Calculated properties

Compound; Symmetry; Theory; Lattice constant a [Å]; Lattice constant b [Å]; Lattice constant c [Å]; Density [g/cm³]; Mean distance to the nearest neighbour [Å]; Shortest distance from Zr to its first shell of neighbours [Å]; experiment
lead(II) zirconate; Pbam; hybrid DFT (HSE06); 5.917; 11.79; 8.211; 8.031; 2.139; 2.032; a = 5.884, b = 11.787, c = 8.231 Å (100 K, diffraction, on the paper's own axes), density = 8.3 g/cm³